DFT results

## MnNb2Ge (Ama2)
HSEsol results
remark: doubtful: a missing or small moment may come from starting with too little spin, or none
average volume per atom: 15 Å3/atom

## Si6CGe5 (C222), substitutional Al on the Si site (Al_Si) (next to 1 C), 1 in 12
r²SCAN+rVV10 results
remark: doubtful
substitution energy E_sub: 0.0 eV

## LaMnAl3 (Pm-3m)
M06-SX results
calculated energy gap: 0.0 eV

## Ti6Ga2C (Fm-3m), (111) surface, 14.0 Å film
r²SCAN results
remark: doubtful
work function: 4.2 eV

## NbSi26C27 (F-43m)
r²SCAN0 results
remark: doubtful
largest atomic spin magnetic moment: 0.172 μB

## ReAgF6 (R-3)
PBEsol results
a-axis length: 5.392 angstrom
lattice constant c: 15.22 angstrom

## (1 1 0)-oriented Hf5Fe4Cu surface (P4/mmm), 8.7 Å film
r²SCAN results
density of states within about 0.2 eV of the Fermi energy: 0.724 states/eV per atom
largest atomic spin magnetic moment: 2.316 μB

## Pd2PtSn2 (Cmc2_1)
PBEsol results
elastic-constant Debye temperature TD: 229.2 K

## BaNi4Ga6 (P-6m2), neutral vacant Ga site (Va_Ga) (11-fold site), 33-atom cell
r²SCAN results
mean outward relaxation of the nearest neighbours around the defect: -0.010 angstrom
largest displacement of a host atom: 0.085 angstrom

## Hf4PtPd (P4/mmm)
r²SCAN results
density of states within about 0.4 eV of the Fermi energy: 0.571 states/eV per atom

## (1 1 0)-oriented NbNi2 surface (Cmcm), 7.7 Å film
HSE06 results
density of states within about 0.2 eV of the Fermi energy: 0.269 states/eV per atom

## (1 1 0)-oriented Ca3CuN2O surface (P4/mmm), 4.9 Å film
r²SCAN results
surface energy σ: 0.8 J/m²

## Y2TeSe (P4mm), neutral vacant Se site (Va_Se), 32-atom cell, from the pure elements
HSE06 results
remark: doubtful: it includes the strain energy of another functional's geometry
E_f: 4.1 eV

## (11-20)-oriented HgPbO3 surface (R-3), 8.7 Å film
SCAN results
IP: 6.7 eV

## α-Al2O3 (R-3c), Mn substituting for Al, 1 in 16
HSE06 results
remark: doubtful
calculated largest gap near EF: 2.857 eV
measured: undoped Al2O3 (sapphire, R-3c): band gap = 8.86 eV (perpendicular orientation)

## SrAlSiN3 (P21)
GAM results
calculated largest gap near EF: 3.564 eV
calculated occupied-unoccupied gap: 3.564 eV

## BaLaNi2As2 (P-3m1), substitutional Sb on the As site (Sb_As), 1 in 8
r²SCAN+rVV10 results
density of states within about 0.4 eV of the Fermi energy: 0.607 states/eV per atom

## YCo5 (P6/mmm)
PBEsol results
a-axis length: 4.828 angstrom
lattice constant c: 3.892 angstrom
measured: a = 4.94, c = 3.98 Å

## (11-20)-oriented Li4ZnN2 surface (R-3m), 9.0 Å film
HSE06 results
surface energy σ: 0.8 J/m²

## ZrNi2Si (P63/mmc), (10-10) surface, 10.2 Å film
r²SCAN results
work function: 3.6 eV

## LiSr2CuO4 (P4/mmm), substitutional Na on the Li site (Na_Li), 1 in 4
HISS results
calculated largest gap near EF: 2.484 eV
calculated occupied-unoccupied gap: 2.484 eV

## Ta2Nb5 (I4/mmm), (110) surface, 11.6 Å film
MACE-MPA-0 (machine-learned potential) results
surface energy σ: 2.1 J/m²

## Ru4BeSn7 (Cm), middle pair
PBEsol results
remark: doubtful
defect–defect interaction energy (negative if attractive): -0.297 eV

## ZnAlNO (Pca2_1)
MACE-MPA-0 (machine-learned potential) results
lowest zone-center optical phonon frequency (negative if imaginary): 117.5 1/cm

## (1 0 0)-oriented V5Al3 surface (I-4m2), 3.7 Å film
HSEsol results
calculated energy gap: 0.0 eV

## Mg2Ge (P-62m), (10-10) surface, 18.5 Å film
PBEsol results
surface energy σ: 0.9 J/m²

## InGa5Se5S (Cm), freestanding sheet, 2 layers
rVV10 results
hole effective mass (harmonic mean over directions): 2.384 m_e

## SrMgAg5 (I-4m2), (100) surface, 10.8 Å film
HISS results
remark: doubtful: it includes the strain energy of another functional's geometry
surface energy σ: 0.8 J/m²

## cubic hafnium(IV) nitride
r²SCAN results
a-axis length: 6.684 angstrom
measured: a = 6.702 Å (powder)

## Ba2PN3 (Cmcm)
PET-OMat-S (machine-learned potential) results
remark: without LO-TO splitting
maximum zone-center phonon frequency (no LO-TO splitting): 913 1/cm

## PtTe2 (C2/m), Nb substituting for Pt, 1 in 12
rVV10 results
substitution energy E_sub: 0.6 eV

## Mg4Pd2Ag3 (P-3m1)
PBEsol results
density of states within about 0.2 eV of the Fermi energy: 0.347 states/eV per atom